DFT results

Calculations on triclinic Pd4As3PBr4 (P1) with PBE yield a formation enthalpy of -0.2 eV atom⁻¹.

With LDA, we obtain for a (0 0 1) slab of monoclinic GaAlO3 (5.5 Å thick) a valence band maximum below the vacuum level of 7.3 eV.

With PBE, we obtain for the neutral boron interstitial in rutile rhodium dioxide (24-atom simulation cell) (remark: doubtful: the average over energy may be far from the value at the Fermi level itself, and can even change the other way) a DOS within ~0.4 eV of E_F of 0.483 states/eV per atom.

With rSCAN, we obtain for substitutional chlorine on the sulfur site (next to 3 Ta) in hexagonal TaMoS4 (P-6m2) (-1% equibiaxial strain parallel to (0001), Cl doping level 25%) (remark: doubtful: the average over energy may be far from the value at the Fermi level itself, and can even change the other way) a DOS within ~0.4 eV of E_F of 0.042 states/eV per atom.

With PBE0@PBE, we obtain for a 2D sheet of rhombohedral SnGe3I8 (R-3m) (number of layers: 3) a CBM depth below vacuum of 3.3 eV.

With PBEsol, we obtain for a (110) surface slab of TaAl (approx. thickness: 12 Å, orientation: {100} (parent cubic basis)) a lattice constant a of 3.972 Å, a cell length b of 4.160 Å, a ⟨d_NN⟩ of 2.779 Å and a vertical height h between the lowest and highest atoms of 9.950 Å.

With PBEsol, we obtain for half-Heusler TiNiSi (remark: doubtful) a static k value of 28.

Calculations on a (100) surface slab of gallium oxide (with a thickness of about 12 Å) with LDA yield a valence band maximum below the vacuum level of 7.3 eV.

With SevenNet-l3i5 (machine-learned potential), we obtain for cubic AgPb3 (Fm-3m) a mean atomic volume of 28 Å3/atom.

With PBE, we obtain for the (0001) surface of Fe2PtNi9 (P-3m1) (12.4 Å film) a ⟨d_NN⟩ of 2.499 Å, a film thickness measured between the outermost atomic centers of 10.32 Å and a smallest interatomic separation of 2.472 Å.

In the lab, CuGaSe2 (I-42d) shows a = 5.618 Å. Calculations on chalcopyrite copper gallium diselenide (I-42d) with PBEsol yield a lattice constant a of 5.591 Å and a c-axis length of 11.11 Å.

Calculations on a sheet of In5GaSe3Te2S with PBEsol yield a ⟨d_NN⟩ of 2.572 Å, a vertical height h between the lowest and highest atoms of 5.434 Å, a lattice constant a of 6.948 Å, a cell length b of 12.11 Å, an average distance from In to its 4 nearest neighbors of 2.692 Å and an average distance from Ga to its 4 nearest neighbors of 2.568 Å.

When SrSi2 (P4132) is measured, a = 6.535 Å (diffraction). With r2SCAN, we obtain for cubic strontium disilicide (P4132) a lattice constant a of 6.539 Å.

With PW91, we obtain for O substituting for N (next to 4 Nb and 2 Ta) in TaNbN2 (Pmm2) (1 in 16) (remark: doubtful: the average over energy may be far from the value at the Fermi level itself, and can even change the other way) a DOS within ~0.4 eV of E_F of 0.082 states/eV per atom.

Calculations on double perovskite Ca2ZnWO6 with LDA yield an average distance from Ca to its 8 nearest neighbors of 2.457 Å.

With LAK, we obtain for rhombohedral SnCSi6 (R3m) a DOS within ~0.4 eV of E_F of 0.057 states/eV per atom.

With PBEsol, we obtain for a (0 0 1) slab of orthorhombic Sc2TaNbO8 (Immm) (6.8 Å thick) a CBM depth below vacuum of 4.0 eV.

With PBEsol+D3(BJ), we obtain for rhombohedral InGaO3 (R3c) a formation energy referenced to the R-3c phases of In2O3 and Ga2O3 of 15.31 meV/atom.

With PBE, we obtain for a (0 0 1) slab of tetragonal TiAu2 (I4/mmm) (4.2 Å thick) a DOS within ~0.2 eV of E_F of 1.037 states/eV per atom, a spin polarization near the Fermi level of 49.41 % and a largest local magnetic moment (spin contribution) of 1.194 Bohr magnetons.

With PET-MAD-S 1.6 (machine-learned potential), we obtain for hexagonal NbMoN2 (P-6m2) an elastic modulus C44 of 146.2 GPa.

Calculations on monoclinic Ni2GeSi (P21) with LDA yield a mean atomic volume of 12 Å3/atom.

With HSE03, we obtain for a (0 1 0) slab of orthorhombic Sc4AlN5 (Immm) (8.9 Å thick) a calculated VBM–CBM gap of 1.2 eV.

With vdW-DF-C09, we obtain for substitutional iron on the tungsten site in trigonal WMoS2Se2 (P-3m1) (substituted fraction x = 1/6) (remark: doubtful: the moment doesn't fit the electron count, so bands are partly filled on this k-mesh) a total magnetic moment per cell of 2.12 Bohr magnetons and a largest local magnetic moment (spin contribution) of 1.883 Bohr magnetons.

With r²SCAN+D3(BJ), we obtain for substitutional sulfur on the selenium site (next to 3 Sb) in monoclinic BiSbSe2Br2 (P21/m) (substituted fraction x = 1/8) (remark: doubtful: it includes the strain energy of another functional's geometry) a substitution energy E_sub of -0.1 eV.